Computed values

Cd2Hg2SeTe3 [R3m] was studied in Stillinger-Weber (force field), where its elastic tensor component C44 equals 16.33 GPa, its polycrystalline Poisson's ratio ν (Hill average) equals 0.321, its polycrystalline longitudinal sound velocity equals 3.138 km/s, its polycrystalline transverse sound velocity equals 1.612 km/s and its Debye temperature derived from elastic moduli equals 168.8 K. Within PBEsol+D3(BJ), trigonal CaPb3I8 [P-3m1, no. 164] is found to have an elastic tensor component C44 of 16.09 GPa, a max. Γ phonon freq. (computed cell) of 200.1 1/cm, a mixing energy relative to PbI2 and CaI2 in the P-3m1 structure of 0.157 meV per atom and a polycrystalline Poisson's ratio ν (Hill average) of 0.312. GeCr2SiTe6 [R3] was studied in MACE-MPA-0+D3(BJ) (machine-learned potential), where its elastic tensor component C44 equals 12.35 GPa and its polycrystalline Poisson's ratio ν (Hill average) equals 0.245. Y2Sc2Si3 [P-6m2] was studied in PET-OMat-S (machine-learned potential), where its elastic tensor component C44 equals 23.40 GPa. Within MACE-MPA-0 (machine-learned potential), rhombohedral Zn2SnSiO6 [R-3, no. 148] is found to have an elastic tensor component C44 of 13.86 GPa, a max. Γ phonon freq. (computed cell) of 729.8 1/cm, a polycrystalline Poisson's ratio ν (Hill average) of 0.400, a polycrystalline longitudinal sound velocity of 5.914 km/s, a polycrystalline transverse sound velocity of 2.412 km/s and a Debye temperature derived from elastic moduli of 369.4 K. Within SevenNet-l3i5 (machine-learned potential), Al5GaN6 [P31m] is found to have an elastic tensor component C44 of 103.0 GPa, a polycrystalline Poisson's ratio ν (Hill average) of 0.257, an estimated Vickers hardness (empirical correlation) of 16.80 GPa, a polycrystalline longitudinal sound velocity of 9.592 km/s, a polycrystalline transverse sound velocity of 5.485 km/s and a Debye temperature derived from elastic moduli of 820.8 K. Within GGA-PBEsol, PtNiSi [F-43m] is found to have an elastic tensor component C44 of 61.64 GPa. Within GGA-PBEsol, In3PAsSb [P3m1] (remark: doubtful) is found to have an elastic tensor component C44 of 21.81 GPa, a polycrystalline Poisson's ratio ν (Hill average) of 0.321, an estimated Vickers hardness (empirical correlation) of 3.236 GPa, a polycrystalline longitudinal sound velocity of 3.877 km/s, a polycrystalline transverse sound velocity of 1.992 km/s and a Debye temperature derived from elastic moduli of 215.4 K. Within PET-MAD-S 1.6 (machine-learned potential), hexagonal Ti2Nb3N5 [P-6m2, no. 187] is found to have an elastic tensor component C44 of 153.6 GPa and a polycrystalline Poisson's ratio ν (Hill average) of 0.196. Within PET-MAD-S 1.6 (machine-learned potential), trigonal In4ScAlAs6 [P3m1, no. 156] is found to have an elastic tensor component C44 of 11.89 GPa and a max. Γ phonon freq. (computed cell) of 359.1 1/cm. Within Stillinger-Weber (force field), rhombohedral Cd5S2SeTe2 [R3m, no. 160] is found to have an elastic tensor component C44 of 26.13 GPa, a polycrystalline Poisson's ratio ν (Hill average) of 0.270, a polycrystalline longitudinal sound velocity of 3.929 km/s, a polycrystalline transverse sound velocity of 2.207 km/s and a Debye temperature derived from elastic moduli of 238.4 K. rhombohedral Cd2Zn3S3Se2 [R3m, no. 160] was studied in Stillinger-Weber (force field), where its elastic tensor component C44 equals 33.35 GPa, its polycrystalline Poisson's ratio ν (Hill average) equals 0.285, its polycrystalline longitudinal sound velocity equals 4.996 km/s, its polycrystalline transverse sound velocity equals 2.738 km/s and its Debye temperature derived from elastic moduli equals 319.9 K. Within PET-OMAD-S (machine-learned potential), rhombohedral ScAlSb2 [R3m, no. 160] is found to have an elastic tensor component C44 of 1.97 GPa and a polycrystalline Poisson's ratio ν (Hill average) of 0.424. Within PET-OMat-S (machine-learned potential), trigonal In2PSb [P3m1, no. 156] is found to have an elastic tensor component C44 of 13.44 GPa, a polycrystalline Poisson's ratio ν (Hill average) of 0.315, an estimated Vickers hardness (empirical correlation) of 2.817 GPa, a polycrystalline longitudinal sound velocity of 3.694 km/s, a polycrystalline transverse sound velocity of 1.921 km/s and a Debye temperature derived from elastic moduli of 202.8 K. Within r²SCAN, ZnAl2Se4 [I-4] is found to have an elastic tensor component C44 of 38.73 GPa, a polycrystalline Poisson's ratio ν (Hill average) of 0.245, a polycrystalline longitudinal sound velocity of 4.367 km/s, a polycrystalline transverse sound velocity of 2.537 km/s and a Debye temperature derived from elastic moduli of 289.8 K. Within MACE-MPA-0 (machine-learned potential), hexagonal MnCoAs [P-62m, no. 189] is found to have an elastic tensor component C44 of 54.97 GPa and a max. Γ phonon freq. (computed cell) of 275.2 1/cm. In the lab, FeCoNi (alloy, Fm-3m) shows a Poisson's ratio of 0.34 (isotropic average from single-crystal sound velocities). Within PET-OMat-S (machine-learned potential), trigonal FeCoNi [P3m1, no. 156] is found to have an elastic tensor component C44 of 41.28 GPa, a polycrystalline Poisson's ratio ν (Hill average) of 0.349, a polycrystalline longitudinal sound velocity of 5.296 km/s, a polycrystalline transverse sound velocity of 2.552 km/s and a Debye temperature derived from elastic moduli of 382.9 K. tetragonal Ca2TiSnO6 [P4/mmm, no. 123] was studied in rigid-ion Morse (force field), where its elastic tensor component C44 equals 97.09 GPa and its max. Γ phonon freq. (computed cell) equals 861.1 1/cm. rhombohedral MgZnGe2O6 [R3, no. 146] was studied in MACE-MPA-0 (machine-learned potential), where its elastic tensor component C44 equals 48.68 GPa, its max. Γ phonon freq. (computed cell) equals 651.2 1/cm, its polycrystalline Poisson's ratio ν (Hill average) equals 0.302, its polycrystalline longitudinal sound velocity equals 6.895 km/s, its polycrystalline transverse sound velocity equals 3.675 km/s and its Debye temperature derived from elastic moduli equals 563.4 K. rhombohedral GaInO3 [R-3, no. 148] was studied in GGA-PBEsol, where its elastic tensor component C44 equals 67.83 GPa, its polycrystalline Poisson's ratio ν (Hill average) equals 0.326, its polycrystalline longitudinal sound velocity equals 6.462 km/s, its polycrystalline transverse sound velocity equals 3.286 km/s and its Debye temperature derived from elastic moduli equals 490.5 K. Within PET-OMAD-S (machine-learned potential), In3Ga2P5 [I-4m2] is found to have an elastic tensor component C44 of 44.42 GPa. rhombohedral Ti3Cr2N5 [R-3m, no. 166] was studied in MACE-MPA-0 (machine-learned potential) (remark: not the ground state), where its elastic tensor component C44 equals 138.6 GPa. tetragonal MnCuInAl [P4mm, no. 99] was studied in SevenNet-0 (machine-learned potential), where its elastic tensor component C44 equals 11.09 GPa, its polycrystalline Poisson's ratio ν (Hill average) equals 0.405, its polycrystalline longitudinal sound velocity equals 3.944 km/s, its polycrystalline transverse sound velocity equals 1.578 km/s and its Debye temperature derived from elastic moduli equals 215.0 K. In experiments on ZnGeAs2 (I-42d), the transverse speed of sound is 2.73 km/s and the Debye temperature is 263 K (from elastic constants). Within r²SCAN, chalcopyrite zinc germanium arsenide is found to have an elastic tensor component C44 of 57.00 GPa, a polycrystalline Poisson's ratio ν (Hill average) of 0.240, a polycrystalline longitudinal sound velocity of 4.923 km/s, a polycrystalline transverse sound velocity of 2.879 km/s and a Debye temperature derived from elastic moduli of 336.5 K.